At the PBE+D3(BJ) level, a Sn-on-Sb substitution in Sb2Te3 (space group R-3m, no. 166) (-1% biaxial strain in the (0001) plane, 1/14 doping) shows a unit-cell edge length a of 4.229 Å, a c-axis length of 30.42 Å, an average of the 6 shortest interatomic distances from the doping site of 3.093 Å and a change in cell volume per atom of -0.441 %.
According to PBE, a S-on-Cl substitution in a sheet of VOCl (25% S-doped) (remark: doubtful) has a WF of 5.3 eV.
At the PBE level, Zn4TeS3 (space group P-43m, no. 215) shows a mean atomic volume of 22 Å^3/atom.
In the lab, bulk Al2O3 (α, R-3c) shows a band gap of 8.7 eV (single crystal). At the PBEsol level, the alpha-Al2O3 (0001) surface (8.7 Å thick film) shows a computed lowest direct bandgap of 4.777 eV.
At the PBE level, TiZrHf6C2N6 (space group Pm, no. 6) shows a Zr–neighbour distance averaged over the 6 closest atoms of 2.278 Å and a Ti–neighbour distance averaged over the 6 closest atoms of 2.239 Å.
According to PBE, a Sn-on-Al substitution (next to 6 Al and 6 Cu) in eta2-CuAl (space group C2/m, no. 12) (20% Sn-doped) has a DOS within ~0.4 eV of EF of 0.247 states/eV per atom.
According to PBEsol, V2TiWO8 (space group Pm, no. 6) has a total magnetic moment per atom of 0.3 Bohr magnetons per atom.
According to PBE, ScLaAs2O8 (space group I-4m2, no. 119) has a computed VBM–CBM gap of 3.3 eV.
At the PBEsol level, TlAl (space group R-3m) shows a unit-cell edge length a of 3.256 Å, a ρ_calc of 8.318 g/cm³, an average nearest-neighbour interatomic distance of 3.140 Å and a Tl–neighbour distance averaged over the 12 closest atoms of 3.198 Å.
According to PBE, the L12 AlZr3 (111) surface (7.6 Å thick film) has a specific surface energy of 1.7 J/m^2.
At the HSE06 level, the L12 SnPd3 (111) surface (9.2 Å thick film) shows a computed VBM–CBM gap of 0.0 eV.
As measured, undoped NiPS3 (C2/m) has a band gap of 1.6 eV. At the HSEsol level, neutral antisite S on the Ni sublattice in NiPS3 (space group C2/m, no. 12) (30 atoms per supercell) shows a computed widest gap in the density of states around EF of 1.540 eV, a computed occupied-unoccupied gap of 1.540 eV, a net spin magnetization integrated over the cell of 2 Bohr magnetons and a largest atomic spin magnetic moment of 1.539 Bohr magnetons.
According to PBE, BaSrZrMnO6 (space group Pmmm) (remark: not the ground state) has a DOS within ~0.4 eV of EF of 0.095 states/eV per atom, a spin polarization near the Fermi level of 77.79 %, a Γ-point frequency of the computational cell's topmost phonon branch of 735.5 cm^-1 and a largest atomic spin magnetic moment of 2.422 Bohr magnetons.
According to r2SCAN, D019 Al3Y (space group P63/mmc, no. 194) has a DOS within ~0.2 eV of EF of 0.311 states/eV per atom.
According to PET-OMat-S (machine-learned potential), Cs2InBiBr5Cl (space group I4mm) (remark: doubtful: the cell and its end members may not have kept one structure) has an excess enthalpy over a mechanical mixture of Fm-3m Cs2InBiCl6 and Fm-3m Cs2InBiBr6 of 0.547 meV atom⁻¹.
In experiments on Ni2KSe2 (I4/mmm), a = 3.904, c = 13.443 Å (diffraction). According to r2SCAN, Ni2KSe2 (space group I4/mmm, no. 139) has a unit-cell edge length a of 3.917 Å, a c-axis length of 12.99 Å, a ρ_calc of 5.240 g/cm³, an average nearest-neighbour interatomic distance of 2.562 Å and a minimum nearest-neighbour distance of 2.358 Å.
According to PBE, the In2PSb (11-20) surface (space group R3m, no. 160) (4.4 Å thick film) has an ionisation energy of 5.1 eV.
At the PBE level, the InAgAu3 (11-20) surface (space group P3m1, no. 156) (4.6 Å thick film) shows an average nearest-neighbour interatomic distance of 2.797 Å, a vertical distance between the film's topmost and bottommost nuclei of 2.794 Å and a minimum nearest-neighbour distance of 2.774 Å.
According to r2SCAN, RuIr3Si8 (space group Cmmm) has a DOS within ~0.4 eV of EF of 0.401 states/eV per atom.
According to HSE06, the tetragonal SnF2 (001) surface (6.1 Å thick film) has a computed lowest direct bandgap of 4.224 eV.
According to PBEsol, Ga substituting for Pt in PtHgSn (space group F-43m) (1 in 8) has a substitution energy E_sub of 0.6 eV.
At the PBEsol level, substitutional In in hcp Au (space group P63/mmc, no. 194) (1 out of 36) shows a unit-cell edge length a of 2.888 Å, a c-axis length of 4.809 Å, an average of the 12 shortest interatomic distances from the doping site of 2.910 Å and a change in cell volume per atom of 0.294 %.
At the LDA level, a neutral Ti vacancy in TiHfN2 (space group P4/mmm, no. 123) (32-atom supercell at +2% equibiaxial strain parallel to (001), pure elements as reservoirs) (remark: doubtful: it includes the strain energy of another functional's geometry) shows an energy of formation of 3.4 eV.
According to PET-OMAD-S (machine-learned potential), a neutral C interstitial in CdMg3 (space group P63/mmc, no. 194) (cadmium-rich, 24 atoms/cell) has an energy of formation of 1.0 eV.
According to rSCAN, a neutral Ga vacancy (site 1 of 5) in Ga5P3As2 (space group Cm, no. 8) (30-atom supercell, elemental reference states) (remark: doubtful: it includes the strain energy of another functional's geometry) has an energy of formation of 3.4 eV.
According to r2SCAN, the Pt2Mo-type Ni2V (010) surface (space group Immm, no. 71) (3.6 Å thick film) (remark: doubtful: it includes the strain energy of another functional's geometry) has a specific surface energy of 2.9 J/m^2.
At the PBE level, neutral antisite Zn on the Se sublattice in 2H-ZnSe (36 atoms per supercell) shows an average outward displacement of the defect's nearest neighbors of 0.059 Å and a maximum host-atom displacement Δr_max of 0.119 Å.
At the PBE level, the Cd4RbAs3 (11-20) surface (space group R-3m, no. 166) (4.5 Å thick film) shows a conduction band minimum below the vacuum level of 2.6 eV.
At the optB86b-vdW level, neutral antisite Sb on the Te sublattice (site 1 of 4) in SnGeSb4Te8 (space group P-1, no. 2) (28 atoms per supercell) shows a DOS within ~0.4 eV of EF of 0.430 states/eV per atom.
At the AM05 level, a neutral Cu interstitial in Y2O2Se (space group P-3m1, no. 164) (30-atom supercell, elemental reference states) (remark: doubtful: it includes the strain energy of another functional's geometry) shows an energy of formation of 2.6 eV.
At the PET-OMat-S (machine-learned potential) level, the AgCuBr2 (11-20) surface (space group R3m, no. 160) (6.1 Å thick film) shows a specific surface energy of 0.0 J/m^2.
According to r2SCAN, the NiPdCoSi6 (100) surface (space group Imm2, no. 44) (5.7 Å thick film) has a WF of 4.9 eV.